First-principles data

We ran revPBE+D3 on rutile tin(IV) oxide and found that its computed minimum direct band gap is 0.275 eV. Experimentally, SnO2 (P42/mnm) has a band gap of 3.7 eV (rutile, 0 K).
When BaGaGeH (P3m1) is calculated with rSCAN, the computed minimum direct band gap is 0.547 eV.
We ran HSE06@PBE on AlB2P2As (I-4m2) (+1% uniaxial strain along [001]) and found that its computed minimum direct band gap is 1.471 eV.
When KCdP (P4/nmm) is calculated with mBJ, the computed minimum direct band gap is 1.877 eV.
We ran HSE06@PBE on InAl2As3 (Imm2) (on the lattice of GaAl2As3) and found that its computed minimum direct band gap is 2.060 eV.
We ran PBE0 on cubic aluminum monophosphide (at 1.5 GPa) and found that its computed minimum direct band gap is 5.061 eV. Experimentally, AlP (zincblende, F-43m) at ambient pressure has a smallest direct gap of 3.62 eV (300 K, excitonic gap, photoluminescence).
When cubic boron monoarsenide is calculated with GW (G₀W₀@PBE), the computed minimum direct band gap is 4.109 eV. In experiments on it, the smallest direct gap is 4.12 eV (zinc blende, 300 K, spectroscopic ellipsometry).
When caesium hexafluorogermanate (Cs2GeF6) (Fm-3m) is calculated with SCAN, the computed minimum direct band gap is 7.170 eV.
We ran GW (G₀W₀@PBE) on BaAlSiH (P3m1) (-1.6% uniaxial strain along [0001]) and found that its computed minimum direct band gap is 1.609 eV.
When chalcopyrite cadmium germanium diphosphide (I-42d) is calculated with HSE06@PBE, the computed minimum direct band gap is 1.618 eV. In experiments on it, the band gap is 1.8 eV (77 K, direct, E parallel c, photoluminescence).
When InAlO3 (R3m) (-1.5% biaxial strain in the (0001) plane) is calculated with HSE06@PBE, the computed minimum direct band gap is 4.359 eV.
When w-aluminium nitride (-2% biaxial strain in the (0001) plane) is calculated with HSE06@PBE, the computed minimum direct band gap is 5.938 eV. As measured, unstrained AlN (wurtzite, P63mc) has a band gap of 6.02 eV (298 K).
We ran optB88-vdW on potassium tetrafluoridobromate(III) (KBrF4) (I4/mcm) and found that its computed minimum direct band gap is 3.025 eV.
When zinc-blende cadmium monosulfide (F-43m) (+4.5% biaxial strain in the (001) plane) is calculated with HSE06@PBE, the computed minimum direct band gap is 1.782 eV. Experiment gives unstrained CdS (sphalerite, F-43m) a band gap of 2.42 eV (298 K).
When famatinite-type In0.25Ga0.75P is calculated with GGA-PBE, the computed minimum direct band gap is 1.460 eV.
When α-quartz SiO2 (P3121) (+1% biaxial strain in the (0001) plane) is calculated with PBE+D3(BJ), the computed minimum direct band gap is 6.101 eV. Experimentally, unstrained SiO2 (P42/mnm) has an optical gap of 8.75 eV (single crystal, 290 K, optical absorption threshold).